rhombohedral LaCrO3 / r²SCAN / largest local magnetic moment (spin contribution): 2.709 μ_B; vs expt.: LaCrO3 (orthorhombic perovskite, Pnma): ordered moment = 2.5 μB (for Cr, neutron diffraction)
Cu6TaNbTe8 (P-42m), +0.8% biaxial strain in the (110) plane / PET-MAD-S 1.6 (machine-learned potential) / strain energy: 0.723 meV/atom / direction-averaged in-plane stress σ$_{ip}$ (positive for tension): 0.521 GPa
hafnium tantalum niobium carbide Hf$_2$TaNbC$_4$ (Imma), Imma chemical order, 46% hetero-pairs / GGA-PBE / formation energy per atom: -0.86 eV/atom
Ta$_2$Nb$_2$AsP$_3$ (C2), uniaxial strain ∥ [100]: +1% / r²SCAN (remark: doubtful) / mean density of states in a window of roughly ±0.2 eV centred on E$_F$: 0.091 states/eV per atom
Ba$_3$Al$_3$SiGe$_2$ (R32), +4.5% equibiaxial strain in (0001) / PET-MAD-S 1.6 (machine-learned potential) / mean atomic volume: 29.7 Å3/atom
rocksalt GaN / GGA-PBE / formation energy per atom: 0.02 eV/atom; vs expt.: GaN (P63mc): formation enthalpy = -160 kJ/mol, or -0.85 eV/atom
GeSnO$_4$ (Cmmm), uniaxial strain ∥ [010]: -1.5% / HSE06@PBE / computed band-gap energy: 2.84 eV
Bi$_2$O$_2$Se (I4/mmm) / GGA-PBE / mean atomic volume: 19.1 Å3/atom; vs expt.: volume = 18.49 Å³/atom (diffraction)
Ge$_2$As$_2$Te$_5$ (P$\bar{3}$m1) / rVV10 (remark: doubtful: the k-points may have missed a band edge, or a crossing of bands) / CBM effective mass: 0.08 m_0
Cd$_4$SSe$_2$Te (Pm) / DFT-LDA / mean atomic volume: 28.1 Å3/atom
cubic SrZrO3 (Pm-3m) / PET-MAD-S 1.6+D3(BJ) (machine-learned potential) / compression modulus: 162 GPa; vs expt.: SrZrO3 (Pnma): bulk modulus = 157 GPa (powder, quoted from McKnight et al. and Knight and Bull)
In$_3$AlP$_2$As$_2$ (Pmm2), atomic ordering with Pm symmetry / GGA-PBEsol / mean atomic volume: 25.3 Å3/atom
rocksalt YN (Fm$\bar{3}$m) / LDA (VWN)+SOC (remark: doubtful: the gap is so narrow that the bands may be crossed or inverted) / computed band-gap energy: 0.09 eV; vs expt.: band gap = 1.5 eV
TiReS3Se (P3m1) / PBE+D3(BJ) / mean atomic volume: 18.4 Å3/atom
cesium rubidium bismuth fluoride Cs$_2$RbBiF$_6$ (Fm$\bar{3}$m) / r²SCAN / unit cell dimension a: 9.810 Å / density: 4.745 g/cm3 / average nearest-neighbor distance: 2.539 Å; vs expt.: a = 9.72 Å (diffraction)
GaAlCO (P3m1), 5 GPa / GGA-PBEsol / mean atomic volume: 11.6 Å3/atom